cubic AlN (aluminum nitride) (F4̄3m) by SevenNet-l3i5+D3(BJ) (machine-learned potential) → cell volume per atom 10.4 Å³/atom [experiment: AlN (P63mc): volume 10.43 Å³/atom (diffraction)]
monoclinic ZnWO₄ (zinc tungsten oxide) (C2/c), 2D form, 1L nanosheet by HSE06@PBE → theoretical band gap E_g 5.47 eV
hexagonal SnGe (tin germanide) (P6₃mc), (112̄0) slab, slab thickness 4.3 Å, H-passivated by PW91 → ionization potential 5.33 eV
LiSrSb (Pnma), Te substituting for Sb, 1 in 8 by PBE+D3 (remark: doubtful: it includes the strain energy of another functional's geometry) → substitutional energy -0.11 eV
GeSi5N8 (Pm) by DFT-PBE → theoretical widest band gap in the vicinity of the Fermi level 3.868 eV, theoretical energy of the lowest unoccupied state relative to the highest occupied state 3.868 eV
AlCu (C2/m), (100) surface, 17.3 Å film by DFT (LDA) → density of states within about 0.2 eV of the Fermi energy 0.320 states/eV per atom
tetragonal FeB (iron boride) (I4₁/amd), (110) slab, slab thickness = 5.1 Å by DFT-PBEsol → theoretical band gap E_g 0.00 eV [experiment: bulk FeB (Pnma): band gap 0 eV (a metal, no gap)]
Zr4CN3 (C2/m), neutral N interstitial, 32-atom cell by DFT-PBEsol → density of states within about 0.4 eV of the Fermi energy 0.251 states/eV per atom
orthorhombic Si₃C₂Ge (Imm2) by MACE-MPA-0 (machine-learned potential) → Debye temperature from elastic constants 600.8 K
Ga3AlAs4 (Cm), (010) surface, 8.1 Å film by PBE+D3(BJ) → ionization potential 5.29 eV
orthorhombic Sn₂Pt₃PdTi₄Si₂ (Cmm2) by rSCAN → electron effective mass 1.63 m_0
rhombohedral Si₉C (R3m), (112̄0) slab, slab thickness = 7.4 Å by DFT-PBEsol → E_surf 1.17 J m⁻²